formula & space group & case & functional & remark & result & experimental value \\
\hline
HfZrGe2O8 & P2, no. 3 & - & DFT-LDA & - & CBM effective mass 0.49 m₀ & - \\
InNbO4 & I-4m2, no. 119 & at 15 GPa & GGA-PBEsol & - & volume 13 Å³ per atom & InNbO4 (P2/c) at ambient pressure: volume 11.96 Å³/atom (diffraction) \\
Ca3ScMnO6 & C2/c & - & r²SCAN & - & magnetization M 0.4 μB/atom & - \\
Y3Ti3Al2C2 & P4mm & - & r2SCAN+D3(BJ) & - & mean density of states in a window of roughly ±0.2 eV centred on E_F 0.657 states/eV per atom & - \\
Sr2TiZrO6 & P4/mmm, no. 123 & - & GGA-PBEsol & - & calculated electronic band gap 1.8 eV & - \\
Co2RhNiP2 & P-62m, no. 189 & at 5 GPa & GGA-PBE & - & maximum site-projected spin moment 0.296 Bohr magnetons & - \\
SnSi3C4 & P-43m, no. 215 & -3.6% [111] uniaxial strain, lateral dimensions fixed & r²SCAN & - & static dielectric constant κ 11 & - \\
rosiaite-type PbSb2O6 & - & - & GGA-PBE & - & calculated electronic band gap 2.0 eV & optical gap 3.54 eV (taking the edge as indirect, at an unstated temperature, by diffuse reflectance, on a powder) \\
paraelectric SnPS3 & - & biaxial ε_∥ = +0.75%, (001) plane & GGA-PBE & - & calculated direct gap E_g,dir 1.918 eV & - \\
CoAuNi2Si4 & Pm & -3% biaxial strain in the (001) plane & GGA-PBEsol & - & length of lattice vector a 5.080 Å; lattice constant b 3.335 Å; lattice parameter c 5.884 Å; crystal density 8.091 g/cm^3; mean distance to the closest neighbouring atom 2.280 Å; shortest Au nearest-neighbour distance 2.382 Å & - \\
dhcp Ag & - & biaxial ε_∥ = +2.4%, (0001) plane & vdW-DF-cx & - & mean density of states in a window of roughly ±0.2 eV centred on E_F 0.270 states/eV per atom; average v_F 13.79 10⁵ m/s; avg. in-plane stress (+ = tension) 4.386 GPa & - \\
27R-SiC & - & biaxial ε_∥ = +0.5%, (0001) plane & Vashishta (force field) & - & volume 10 Å³ per atom & unstrained SiC (27-layer polytype, R3m): volume 10.34 Å³/atom (diffraction) \\
HfZrTi2Nb2N6 & P3m1, no. 156 & biaxial ε_∥ = +2.4%, (0001) plane & GGA-PBEsol & doubtful & strain energy 15.97 meV per atom & - \\
La2CuVO6 & P4/mmm, no. 123 & - & WC & - & magnetization M 0.1 μB/atom & - \\
W3MoGeSi7 & Cm, no. 8 & - & PET-MAD-S 1.6 (machine-learned potential) & - & lowest zone-center optical phonon frequency (negative if imaginary) 106.6 1/cm & - \\
NaYPd10 & P6/mmm & -0.8% uniaxial strain along [0001] & GGA-PBE & - & mean density of states in a window of roughly ±0.4 eV centred on E_F 0.813 states/eV per atom & - \\
CsTe2O6 & R-3m, no. 166 & biaxial ε_∥ = +1%, (11-20) plane & GGA-PBEsol & - & length of lattice vector a 7.390 Å; lattice parameter c 18.50 Å; crystal density 5.555 g/cm^3; mean distance to the closest neighbouring atom 2.094 Å; shortest O nearest-neighbour distance 1.929 Å; distance from oxygen to the furthest atom in its first coordination sphere 2.103 Å & unstrained CsTe2O6 (R-3m): a = 7.292, c = 18.332 Å \\
NaSbO3 & P4/mbm, no. 127 & - & GGA-PBEsol & - & isotropic shear modulus μ (Hill approximation) 102.9 GPa; E_VRH 250.9 GPa; elastic tensor component C11 237.2 GPa; elastic tensor component C12 110.3 GPa; elastic tensor component C13 65.59 GPa; elastic tensor component C33 396.1 GPa & - \\
Ti2SeS & Pmm2, no. 25 & biaxial ε_∥ = +3.6%, (010) plane & DFT-LDA & - & strain energy 35.88 meV per atom; avg. in-plane stress (+ = tension) 10.50 GPa & - \\
Sn3N4 & P31c & +1.2% uniaxial strain along [1-100] & GGA-PBEsol & - & calculated electronic band gap 0.2 eV & unstrained Sn3N4 (γ, spinel, Fd-3m): band gap 1.55 eV \\
Ba2TiO4 & I4/mmm, no. 139 & - & GGA-PBE & - & bulk modulus B 101 GPa & - \\
VNi2Pb & Fm-3m, no. 225 & - & PET-OMat-S (machine-learned potential) & - & elastic tensor component C11 127.2 GPa; elastic tensor component C12 136.9 GPa; elastic tensor component C44 25.81 GPa & - \\
Gd3Ru2Ga & Fd-3m, no. 227 & - & PBE+U & - & magnetization M 3.7 μB/atom & - \\
PbMgI4 & R-3m, no. 166 & - & rev-vdW-DF2 & doubtful & lattice parameter c 21.91 Å & - \\
GeSi3O8 & Pmmm, no. 47 & -1.5% [001] uniaxial strain, lateral dimensions fixed & GGA-PBEsol & - & direction-averaged hole mass m_h (harmonic mean) 1.221 m₀; strain energy 3.752 meV per atom; axial stress under uniaxial loading (tensile positive) -9.239 GPa & - \\
NaCuO & I4/mmm, no. 139 & - & mBJ & doubtful & direction-averaged hole mass m_h (harmonic mean) 7.779 m₀ & - \\
HfOsSi & P-62m & - & PET-OMat-S (machine-learned potential) & - & volume 16 Å³ per atom & - \\
hexagonal close-packed Ru & - & - & GGA-PBE & - & volume 14 Å³ per atom & volume 13.57 Å³/atom (diffraction) \\
CsSnI3 & P4/mbm, no. 127 & - & GGA-PBEsol & - & volume 45 Å³ per atom & CsSnI3 (Pnma): volume 43.59 Å³/atom (300 K, diffraction) \\
InPbAsI2 & P-6m2 & - & optB88-vdW & - & volume 43 Å³ per atom & - \\
LaCrGe3 & P63/mmc, no. 194 & without spin polarization & GGA-PBE & - & volume 19 Å³ per atom & LaCrGe3 (P63/mmc): volume 19.20 Å³/atom (295 K, diffraction) \\
TaW6 & I4/mmm, no. 139 & biaxial ε_∥ = -0.75%, (001) plane & PET-MAD-S 1.6 (machine-learned potential) & - & strain energy 2.326 meV per atom; avg. in-plane stress (+ = tension) -3.108 GPa & - \\